At the HSE06 level, a neutral missing oxygen atom (VO) (next to 5 Li and 1 Ta) in Li3TaO4 (space group C2/m) (48-atom supercell) (remark: doubtful: the moment doesn't fit the electron count, so bands are partly filled on this k-mesh) shows a calculated widest gap near the Fermi level of 3.212 eV, a calculated gap between filled and empty levels of 0.000 eV, a net spin moment of the cell of 1 μB and a largest spin moment on one atom of 0.204 μB. When undoped Li3TaO4 (alloy, Fm-3m) is measured, the band gap is 4.65 eV. According to r²SCAN+D3(BJ), Ga2Al2N3P (space group Cmm2) has a calculated widest gap near the Fermi level of 0.430 eV and a calculated gap between filled and empty levels of 0.430 eV. According to HSE06, a B atom occupying a Zn lattice site in zinc-blende ZnS (substitution level 1/27) has a calculated widest gap near the Fermi level of 2.866 eV, a net spin moment of the cell of 1 μB and a largest spin moment on one atom of 0.086 μB. As measured, undoped ZnS (sphalerite, F-43m) has a band gap of 3.6 eV (at Γ). At the HSE06 level, a neutral helium interstitial (He_i) in RbC (space group Pnma) (32-atom supercell) shows a calculated widest gap near the Fermi level of 4.833 eV and a calculated gap between filled and empty levels of 4.833 eV. According to PBEsol, Cs2SnCl6 (space group P-3m1) has a calculated widest gap near the Fermi level of 2.598 eV and a calculated gap between filled and empty levels of 2.598 eV. As measured, Cs2SnCl6 (vacancy-ordered double perovskite, Fm-3m) has a band gap of 3.9 eV. At the HSE06 level, aluminum substituting for silicon (AlSi) in Ca3SiO5 (space group P63mc) (site fraction 1/4) shows a calculated widest gap near the Fermi level of 4.040 eV and a calculated gap between filled and empty levels of 0.000 eV. According to PBEsol0, rhenium substituting for tantalum (ReTa) in trirutile MgTa2O6 (site fraction 1/8) (remark: doubtful) has a calculated widest gap near the Fermi level of 2.072 eV. As measured, undoped MgTa2O6 (P42/mnm) has a band gap of 4.28 eV (absorption edge in optical transmission). At the HISS level, Cu2ZnSiS4 (space group Pmn21) shows a calculated widest gap near the Fermi level of 3.316 eV and a calculated gap between filled and empty levels of 3.316 eV. As measured, it has a band gap of 3.1 eV (wurtz-stannite, indirect, E parallel to c, extrapolated to 0 K). According to HSE06, a neutral Se-on-S antisite (site 1 of 2) in Cd4SSe3 (space group Pm) (32-atom cell) has a calculated widest gap near the Fermi level of 1.616 eV and a calculated gap between filled and empty levels of 1.616 eV. At the B3PW91 level, bismuth substituting for antimony (BiSb) in B5P2AsSb2 (space group C2) (site fraction 1/8) shows a calculated widest gap near the Fermi level of 2.144 eV and a calculated gap between filled and empty levels of 2.144 eV. At the r²SCAN+D3(BJ)-ATM level, a neutral missing mercury atom (VHg) in HgZn2S2Te (space group P3m1) (24-atom supercell) shows a calculated widest gap near the Fermi level of 0.999 eV and a calculated gap between filled and empty levels of 0.000 eV. According to HSE06+D3(BJ), rhodium substituting for tellurium (RhTe) in InSiTe3 (space group P-31m) (site fraction 1/18) has a calculated widest gap near the Fermi level of 0.498 eV, a calculated gap between filled and empty levels of 0.498 eV, a net spin moment of the cell of 1 μB and a largest spin moment on one atom of 0.653 μB. At the HSE06 level, phosphorus substituting for oxygen (PO) in SrZnO2 (space group P3121) (site fraction 1/18) (remark: doubtful) shows a calculated widest gap near the Fermi level of 1.530 eV. In the lab, SrZnO2 (Pnma) shows a band gap of 3.95 eV (nanostructure, optical absorption edge). According to AM05, BaTiO3 (space group Amm2) has a calculated widest gap near the Fermi level of 2.214 eV and a calculated gap between filled and empty levels of 2.214 eV. Measurements on BaTiO3 (tetragonal, P4mm) find a band gap of 3.2 eV (approximate). According to r²SCAN, Hf substituting for Zn in spinel ZnGa2O4 (space group Fd-3m) (25% Hf) has a calculated widest gap near the Fermi level of 2.788 eV and a calculated gap between filled and empty levels of 0.000 eV. At the rMS-RPBEl level, arsenic substituting for selenium (AsSe) in a sheet of Bi2S2Se (site fraction 1/7) shows a calculated widest gap near the Fermi level of 0.996 eV and a calculated gap between filled and empty levels of 0.000 eV. At the PBEsol level, K substituting for Nb in Ca2Nb2O7 (space group Fd-3m) (1 in 8) shows a calculated widest gap near the Fermi level of 2.636 eV and a calculated gap between filled and empty levels of 0.000 eV. When undoped Ca2Nb2O7 (phase not stated) is measured, the band gap is 4.3 eV (powder). According to HSE06, Sb substituting for S (next to 3 Ba and 3 Ca) in Ba2CaS3 (space group P-3m1) (1 in 12) has a calculated widest gap near the Fermi level of 0.895 eV, a calculated gap between filled and empty levels of 0.827 eV, a net spin moment of the cell of 1 μB and a largest spin moment on one atom of 0.462 μB. According to HSE06, Ba2CaAl2As4 (space group P-1) has a calculated widest gap near the Fermi level of 0.871 eV and a calculated gap between filled and empty levels of 0.871 eV. At the B3LYP level, VTe2H (space group R3m) shows a calculated widest gap near the Fermi level of 1.708 eV and a calculated gap between filled and empty levels of 1.708 eV. At the DD-r²SCANH level, copper substituting for zinc (CuZn) (site 2 of 2) in ordered Mg0.125Zn0.875O (space group I-4m2) (site fraction 1/14) shows a calculated widest gap near the Fermi level of 0.886 eV, a calculated gap between filled and empty levels of 0.000 eV, a net spin moment of the cell of 1 μB and a largest spin moment on one atom of 0.625 μB. At the r²SCAN level, neutral zinc on the magnesium site (ZnMg) in MgZn3SeTe3 (space group Pmm2) (32-atom supercell) shows a calculated widest gap near the Fermi level of 1.750 eV and a calculated gap between filled and empty levels of 1.750 eV. At the TASK level, alpha-Ga2O3 (space group R-3c) shows a calculated widest gap near the Fermi level of 4.648 eV and a calculated gap between filled and empty levels of 4.648 eV. In experiments on it, the band gap is 5.1 eV (α, corundum). According to r²SCAN+D3(BJ), SeO2 (space group Pmc21) has a calculated widest gap near the Fermi level of 4.104 eV and a calculated gap between filled and empty levels of 4.104 eV. At the HSE12 level, CuSbTe (space group Pnma) shows a calculated widest gap near the Fermi level of 0.659 eV and a calculated gap between filled and empty levels of 0.659 eV. According to HSE06, indium substituting for lead (InPb) in Rb2PbTe2 (space group Ibam) (site fraction 1/6) has a calculated widest gap near the Fermi level of 0.765 eV, a calculated gap between filled and empty levels of 0.472 eV, a net spin moment of the cell of 1 μB and a largest spin moment on one atom of 0.223 μB. At the mBEEF level, germanium substituting for phosphorus (GeP) in Ag3PO4 (space group P-1) (site fraction 1/4) shows a calculated widest gap near the Fermi level of 0.753 eV and a calculated gap between filled and empty levels of 0.000 eV. At the DD-r²SCANH level, a neutral O vacancy in scheelite-type YVO4 (space group I41/a) (24-atom cell) (remark: doubtful) shows a calculated widest gap near the Fermi level of 2.768 eV. When undoped YVO4 (zircon, I41/amd) is measured, the band gap is 3.8 eV (single crystal, optical absorption and reflectance). At the r²SCANh level, a neutral Cd vacancy in CdIn2S2Se2 (space group C2) (35-atom cell) shows a calculated widest gap near the Fermi level of 1.202 eV, a calculated gap between filled and empty levels of 0.574 eV, a net spin moment of the cell of 2 μB and a largest spin moment on one atom of 0.436 μB. Experimentally, undoped CdIn2S2Se2 (phase not stated) has a band gap of 1.95 eV (298 K). At the HSE06 level, fluorine substituting for oxygen (FO) (site 1 of 3) in keatite (SiO2) (site fraction 1/24) shows a calculated widest gap near the Fermi level of 3.294 eV, a calculated gap between filled and empty levels of 3.031 eV and a net spin moment of the cell of 1 μB. Experimentally, undoped SiO2 (amorphous, fused silica) has a band gap of 9.0 eV (298 K). At the HSE06 level, In3Ga2N5 (space group I-4m2) shows a calculated widest gap near the Fermi level of 1.111 eV and a calculated gap between filled and empty levels of 1.111 eV. According to HSE06, MgCdZn2Te4 (space group R3m) has a calculated widest gap near the Fermi level of 1.825 eV and a calculated gap between filled and empty levels of 1.825 eV.